Calculated properties

| Formula | Space group | System | Method | Remark | Result | experiment |
|---|---|---|---|---|---|---|
| Zr$_4$Co$_2$In$_5$ | P2/m | +3% equibiaxial strain in (001) | PBE | - | density of states within about 0.4 eV of the Fermi level 0.565 states/eV per atom; energy relative to the unstrained cell 17.51 meV/atom; mean in-plane stress, positive in tension 4.213 GPa | - |
| Mg2GaVP4 | I-4 | - | r2SCAN | without LO-TO splitting | highest zone-center phonon frequency 418 cm⁻¹ | - |
| α-MoO$_3$ | - | - | r2SCANh | - | calculated smallest direct gap 3.798 eV | MoO3 (orthorhombic alpha-MoO3, Pnma): smallest direct gap 3.2 eV (nanostructure, diffuse reflectance spectroscopy) |
| Mo$_4$Se$_5$Te$_3$ | Pm | (001) biaxial strain, ε$_∥$ = -1.5%, ε$_⊥$ = 0 | r2SCAN+D3(BJ)-ATM | - | calculated smallest direct gap 1.054 eV | - |
| AgAu2 | Cmcm | +1% biaxial strain in the (001) plane | PBE | - | volume 18.0 Å³ per atom | - |
| HgZn$_4$S$_3$Se$_2$ | Cm | -2% equibiaxial strain in (0001) | Stillinger-Weber (force field) | - | energy relative to the unstrained cell 6.333 meV/atom; mean in-plane stress, positive in tension -2.281 GPa | - |
| RhIr$_2$NbO$_8$ | Imm2 | - | MACE-MPA-0 (machine-learned potential) | - | volume 11.4 Å³ per atom | - |
| RuNiSi$_4$ | R$\bar{3}$m | - | SCAN | - | density of states within about 0.2 eV of the Fermi level 0.334 states/eV per atom | - |
| hcp Al | P63/mmc | - | vdW-DF | - | density of states within about 0.2 eV of the Fermi level 0.417 states/eV per atom; mean Fermi velocity 15.34 10⁵ m/s | - |
| Fe$_2$Pt$_3$Ni$_3$ | P$\bar{4}$m2 | - | vdW-DF-cx | - | density of states within about 0.2 eV of the Fermi level 0.911 states/eV per atom; spin polarisation near the Fermi level -57.24 %; largest spin moment on one atom 3.022 μB | - |
| InNO$_4$ | P3$_2$21 | uniaxial strain ε = -2% along [11$\bar{2}$0] | PBE | - | energy relative to the unstrained cell 1.831 meV/atom; uniaxial stress, positive in tension -2.541 GPa | - |
| FeCl$_2$ | Fm$\bar{3}$m | - | r2SCAN+rVV10 | not the ground state; doubtful: it includes the strain energy of another functional's geometry | formation energy -0.70 eV per atom | FeCl2 (R-3m): formation enthalpy -342 kJ/mol, or -1.18 eV/atom (298 K) |
| Li$_2$Ag$_3$In$_3$ | Cm | -1.5% equibiaxial strain in (001) | PET-OMAD-S (machine-learned potential) | - | energy relative to the unstrained cell 3.072 meV/atom; mean in-plane stress, positive in tension -1.871 GPa | - |
| Si$_8$CGe$_7$ | Amm2 | uniaxial strain ε = -1% along [100] | r2SCAN | - | density of states within about 0.4 eV of the Fermi level 0.045 states/eV per atom; energy relative to the unstrained cell 1.061 meV/atom; uniaxial stress, positive in tension -1.677 GPa | - |
| TiNbCo$_4$ | F$\bar{4}$3m | - | PBE | - | lattice constant a 6.688 Å; density 8.361 g/cm³; mean distance to the nearest neighbour 2.492 Å; shortest distance from Nb to its first shell of neighbours 2.774 Å; longest distance from Nb to its first shell of neighbours 2.896 Å | - |
| In$_6$SbAs$_5$ | P3m1 | - | PBE+D3(BJ) | - | volume 29.8 Å³ per atom | - |
| Pb$_8$S$_3$Se$_5$ | Pmm2 | - | r2SCAN | - | density 7.842 g/cm³; mean distance to the nearest neighbour 3.023 Å; lattice constant a 4.310 Å; lattice constant b 12.24 Å; lattice constant c 8.624 Å | - |
| VMoO$_5$ | - | nanosheet, uniaxial ΔL/L$_0$ = -1% along the in-plane direction orthogonal to a shortest lattice vector | r2SCAN | - | ionization potential 6.28 eV | - |
| alpha-NbPd$_3$ | - | +1.2% equibiaxial strain in (100) | PBEsol | - | volume 15.1 Å³ per atom | unstrained NbPd3 (I4/mmm): volume 15.01 Å³/atom (diffraction) |
| Sr$_4$Cd$_4$Pb$_3$Te$_3$ | Cm | -1.5% equibiaxial strain in (001) | PBE | - | calculated band gap 0.00 eV | - |
| T′-Pr$_2$CuO$_4$ | I4/mmm | -1% equibiaxial strain in (001) | MACE-MPA-0 (machine-learned potential) | - | volume 14.1 Å³ per atom | unstrained Pr2CuO4 (I4/mmm): volume 13.69 Å³/atom (diffraction) |
| YGa$_2$ | P6/mmm | uniaxial strain ε = +3% along [0001] | PBEsol | - | volume 20.6 Å³ per atom | unstrained YGa2 (P6/mmm): volume 21.05 Å³/atom (diffraction) |
| Al$_2$Ga$_3$N$_3$P$_2$ | R3m | - | rev-vdW-DF2 | doubtful | density of states within about 0.2 eV of the Fermi level 0.078 states/eV per atom | - |
| Ru$_3$Ir | Pmm2 | - | PBEsol | - | density of states within about 0.2 eV of the Fermi level 0.852 states/eV per atom | - |